Within MS2, anosovite-type tantalum(V) nitride is found to have a unit-cell edge length a of 3.879 Å, a unit cell dimension b of 10.226 Å and a lattice parameter c of 10.248 Å. As measured, Ta3N5 (Cmcm) has a = 3.893, b = 10.264, c = 10.264 Å (diffraction, on the paper's own axes).

Within LAK, Cr2O3 (R-3c) is found to have a unit-cell edge length a of 5.009 Å and a lattice parameter c of 13.737 Å. As measured, it has a = 4.954 Å (hexagonal).

o-silicon phosphide was studied in LAK, where its unit-cell edge length a equals 3.544 Å, its unit cell dimension b equals 20.694 Å and its lattice parameter c equals 14.404 Å. As measured, it has a = 3.526, b = 20.563, c = 13.666 Å (single crystal, 293 K, single-crystal X-ray diffraction, on the paper's own axes).

Within vdW-DF2, Cu₂MgSiS₄ (Pmn2₁, no. 31) is found to have a unit-cell edge length a of 7.718 Å, a unit cell dimension b of 6.660 Å and a lattice parameter c of 6.376 Å. Experiment gives it a = 7.563, b = 6.448, c = 6.179 Å (single crystal, single-crystal X-ray diffraction, on the paper's own axes).

Within revTPSS, CeTe₃ (cerium tritelluride) (Cmcm, no. 63) is found to have a unit-cell edge length a of 4.385 Å, a unit cell dimension b of 25.618 Å and a lattice parameter c of 4.391 Å. Experimentally, it has b = 26.02 Å (single crystal, X-ray diffraction, on the paper's own axes).

MgIn₂S₄ (magnesium indium sulfide) (Imma, no. 74) was studied in r2SCAN+D4, where its unit-cell edge length a equals 7.638 Å, its unit cell dimension b equals 7.551 Å and its lattice parameter c equals 10.695 Å.

Within SCAN, In₂Te₃ (diindium tritelluride) (Imm2, no. 44) is found to have a unit-cell edge length a of 4.402 Å, a unit cell dimension b of 13.272 Å and a lattice parameter c of 6.304 Å.

Within r2SCAN0, orthorhombic silver(I) chromate is found to have a unit-cell edge length a of 10.106 Å, a unit cell dimension b of 6.960 Å and a lattice parameter c of 5.529 Å. In the lab, it shows a = 10.063, b = 7.029, c = 5.54 Å (diffraction, on the paper's own axes).

Within DFT-r2SCAN, Cs₂AgVS₄ (Fddd, no. 70) is found to have a unit-cell edge length a of 5.850 Å, a unit cell dimension b of 14.186 Å and a lattice parameter c of 24.556 Å. Experimentally, it has a = 5.846, b = 13.943, c = 24.241 Å (on the paper's own axes).

Within PBE0, K2CuGa3Se6 (C2/c) is found to have a unit-cell edge length a of 11.090 Å, a unit cell dimension b of 11.132 Å, a lattice parameter c of 20.951 Å and a unit cell parameter beta of 97.68 °.

Within rVV10, LuMnO3 (P63cm) is found to have a unit-cell edge length a of 6.062 Å and a lattice parameter c of 11.548 Å. Experimentally, LuMnO3 (P63cm) has a = 6.035, c = 11.36 Å (hexagonal, LuMnO3 type, prepared at 1400 °C, air-quenched).

Within BEEF-vdW, orthorhombic samarium chromite is found to have a unit-cell edge length a of 5.605 Å, a unit cell dimension b of 7.717 Å and a lattice parameter c of 5.394 Å. As measured, SmCrO3 (Pnma) has a = 5.482, b = 7.632, c = 5.363 Å (orthorhombic perovskite, Pnma setting, powder XRD, on the paper's own axes).

pyrite-type silicon diphosphide was studied in SCAN, where its unit-cell edge length a equals 5.708 Å. When SiP2 (Pa-3) is measured, a = 5.705 Å (pyrite).

Within r2SCAN+rVV10, Bi7O5F11 (C2) is found to have a unit-cell edge length a of 13.468 Å, a unit cell dimension b of 5.470 Å, a lattice parameter c of 9.134 Å and a unit cell parameter beta of 95.67 °. Experiment gives Bi7O5F11 (C2) a = 13.524, b = 5.529, c = 9.189 Å (293 K, powder X-ray diffraction, on the paper's own axes).

KEuPSe₄ (P2₁/m, no. 11) was studied in vdW-DF-cx, where its unit-cell edge length a equals 6.690 Å, its unit cell dimension b equals 6.851 Å, its lattice parameter c equals 9.050 Å and its unit cell parameter beta equals 108.46 °. Experiment gives it a = 6.847, b = 6.952, c = 9.044 Å (crystal structure refinement, on the paper's own axes).

Within r2SCAN+rVV10, AlB2-type uranium diboride is found to have a unit-cell edge length a of 3.078 Å and a lattice parameter c of 4.044 Å. Experiment gives it a = 3.136, c = 3.988 Å (AlB2 type).

Within r2SCAN0, barium gadolinium niobate double perovskite (I4/m, no. 87) is found to have a unit-cell edge length a of 5.968 Å and a lattice parameter c of 8.522 Å. Experimentally, Ba2GdNbO6 (I4/m) has a = 5.994, c = 8.511 Å (tetragonal).

Cs2Ba3(P2O7)2 (P212121) was studied in LAK, where its unit-cell edge length a equals 9.044 Å, its unit cell dimension b equals 9.640 Å and its lattice parameter c equals 18.842 Å. Measurements on it find a = 9.017, b = 9.606, c = 18.689 Å (296 K, diffraction, on the paper's own axes).

Ba₃Tb₂P₄S₁₆ (Pbcn, no. 60) was studied in r2SCAN+rVV10, where its unit-cell edge length a equals 19.110 Å, its unit cell dimension b equals 10.255 Å and its lattice parameter c equals 12.621 Å. Experimentally, it has a = 19.113, b = 10.261, c = 12.616 Å (293 K, diffraction, on the paper's own axes).

VMoO₅ (vanadyl molybdate) (P4/n, no. 85) was studied in r2SCAN0, where its unit-cell edge length a equals 6.567 Å and its lattice parameter c equals 4.326 Å. In experiments on it, a = 6.608, c = 4.265 Å.

KSb5S8 (Pc) was studied in optB86b-vdW, where its unit-cell edge length a equals 8.223 Å, its unit cell dimension b equals 19.420 Å, its lattice parameter c equals 11.987 Å and its unit cell parameter beta equals 131.54 °.

Within revPBE, Sc₅Sn₃ (P6₃/mcm, no. 193) is found to have a unit-cell edge length a of 8.510 Å and a lattice parameter c of 6.147 Å. In the lab, it shows a = 8.35, c = 6.055 Å (diffraction).

Within rev-vdW-DF2, YAg (Pm-3m) is found to have a unit-cell edge length a of 3.610 Å. Measurements on it find a = 3.62 Å (CsCl type, 298 K).

Within BLYP, CaBi2 (Cmcm) is found to have a unit-cell edge length a of 4.848 Å, a unit cell dimension b of 17.993 Å and a lattice parameter c of 4.662 Å. As measured, it has a = 4.697, b = 17.069, c = 4.613 Å (diffraction, on the paper's own axes).